## BaVAs2O8 in P21/c
r²SCAN+U results
volume: 14.2 Å³/atom
measured: volume = 13.99 Å³/atom (diffraction)

## Ti$_2$V$_2$Ni in I4/mmm
DFT (r2SCAN) results
volume: 14.0 Å³/atom

## RhTiRuO$_6$ in P$\bar{3}$1c
DFT (r2SCAN) results
volume: 10.2 Å³/atom

## Rb$_4$Mo$_5$O$_{15}$(SeO$_3$)$_2$·2H$_2$O in C2
DFT (r2SCAN) results
volume: 15.4 Å³/atom
measured: volume = 15.29 Å³/atom (293 K, diffraction)

## Ca2IrPdAl4 in Amm2
DFT (r2SCAN) results
volume: 20.0 Å³/atom

## NbPd9Al2 in P4/mmm
DFT (r2SCAN) results
volume: 14.8 Å³/atom

## Ti$_4$GeSe$_8$ in R$\bar{3}$m
DFT (r2SCAN) results
volume: 22.8 Å³/atom

## CsMnAs in P4/nmm
r²SCAN+rVV10 results
volume: 28.2 Å³/atom

## C$_{19}$H$_3$Cl$_9$N$_2$S$_2$ in P$\bar{1}$
r²SCAN+rVV10 results
volume: 15.1 Å³/atom

## PrNiC2 in Amm2
DFT (r2SCAN) results
volume: 13.5 Å³/atom

## Hf$_2$Au$_2$In in P4$_2$/mnm
DFT (r2SCAN) results
volume: 19.9 Å³/atom

## RbCoCrF$_6$ in C2/m
r²SCAN+U results
volume: 15.2 Å³/atom

## La$_4$IrS$_3$ in Cmmm
r²SCAN+rVV10 results
volume: 26.0 Å³/atom

## CuInZrSe$_3$ in P2$_1$/m
DFT (r2SCAN) results
volume: 24.5 Å³/atom

## Tc$_8$N in P$\bar{3}$m1
DFT (r2SCAN) results
volume: 13.3 Å³/atom

## Na$_2$TiS$_3$ in C2/m
DFT (r2SCAN) results
volume: 19.5 Å³/atom